First-principles data

revTPSS predicts that Mg<sub>3</sub>Co<sub>2</sub>Ga<sub>7</sub> (C2/c, monoclinic) has a volume per atom of 16.1 A^3/atom.
r2SCAN+rVV10 gives Ta<sub>3</sub>In (P4/mmm, tetragonal) a volume per atom of 18.5 A^3/atom.
r2SCAN predicts that Mg<sub>2</sub>ZnO<sub>3</sub> (P-3m1, trigonal) has a volume per atom of 9.4 A^3/atom.
In the lab, GeO2 (P42/mnm) shows a volume of 9.20 Å³/atom (diffraction). r2SCAN gives β-quartz germanium oxide (P6<sub>2</sub>22, hexagonal) a volume per atom of 16.3 A^3/atom.
r2SCAN gives Hf2Sn (Pnma) a volume per atom of 21.5 A^3/atom.
r2SCAN+rVV10 predicts that double perovskite NaCa<sub>2</sub>IO<sub>6</sub> has a volume per atom of 12.5 A^3/atom.
r2SCAN+rVV10 predicts that HfTaAlC (P-6m2) has a volume per atom of 15.2 A^3/atom.
When Co2TaGa (Fm-3m) is measured, the volume is 12.99 Å³/atom (diffraction). r2SCAN gives Heusler Co<sub>2</sub>TaGa a volume per atom of 12.9 A^3/atom.
r2SCAN+D4 gives AsSe<sub>2</sub> (C2, monoclinic) a volume per atom of 27.0 A^3/atom.
r2SCAN predicts that Ti<sub>3</sub>Si (Pm-3m, cubic) has a volume per atom of 15.5 A^3/atom.
r2SCAN predicts that Zn<sub>2</sub>Sn<sub>2</sub>As<sub>3</sub>N (C2, monoclinic) has a volume per atom of 21.7 A^3/atom.
r2SCAN gives Nb<sub>5</sub>Al (C2/m, monoclinic) a volume per atom of 17.7 A^3/atom.
r2SCAN gives Zr<sub>3</sub>GaN (Cmcm, orthorhombic) a volume per atom of 17.2 A^3/atom.
r2SCAN predicts that Ra<sub>2</sub>CaO<sub>3</sub> (P-3m1, trigonal) has a volume per atom of 20.0 A^3/atom.
r2SCAN predicts that Dy<sub>2</sub>FeGa<sub>6</sub> (Fm-3m, cubic) has a volume per atom of 17.9 A^3/atom.
r2SCAN predicts that Sc5In2Si (I4/mcm) has a volume per atom of 21.8 A^3/atom.
r2SCAN gives BT4 (Pmmn, orthorhombic) a volume per atom of 12.4 A^3/atom.
r2SCAN gives BaMg3Ge2 (C2/m) a volume per atom of 24.9 A^3/atom.
r2SCAN+D4 gives YBiTe3 (R3m) a volume per atom of 34.9 A^3/atom.
r2SCAN predicts that La2AuZnGe2 (Pmm2) has a volume per atom of 23.7 A^3/atom.
r2SCAN gives L12 DyAl<sub>3</sub> a volume per atom of 18.9 A^3/atom.
r2SCAN predicts that FeB-type titanium monosilicide (Pnma, orthorhombic) has a volume per atom of 14.7 A^3/atom.
r2SCAN predicts that MgCd<sub>2</sub>ZnTe<sub>4</sub> (I-4, tetragonal) has a volume per atom of 33.1 A^3/atom.
r2SCAN predicts that KBaHg<sub>6</sub> (Amm2, orthorhombic) has a volume per atom of 30.1 A^3/atom.
Measurements on NaOCN (R3m) find a volume of 13.93 Å³/atom (diffraction). r2SCAN gives sodium cyanate (R3m, rhombohedral) a volume per atom of 13.9 A^3/atom.
r2SCAN gives sodalite-type Sr<sub>4</sub>Al<sub>6</sub>O<sub>12</sub>Te a volume per atom of 18.0 A^3/atom.
r2SCAN predicts that Fe3CoB4 (Pm) has a volume per atom of 8.0 A^3/atom.
r2SCAN predicts that lanthanum stannate (P2<sub>1</sub>/c, monoclinic) has a volume per atom of 17.3 A^3/atom.
r2SCAN gives CrIrO<sub>4</sub> (Cmmm, orthorhombic) a volume per atom of 10.1 A^3/atom.
r2SCAN+rVV10 gives HgGa4Sb4Te (R3m) a volume per atom of 29.6 A^3/atom.
r2SCAN predicts that Hf5Ge3 (P63/mcm) has a volume per atom of 18.9 A^3/atom.
r2SCAN predicts that Gd<sub>3</sub>Os (Pnma, orthorhombic) has a volume per atom of 27.3 A^3/atom.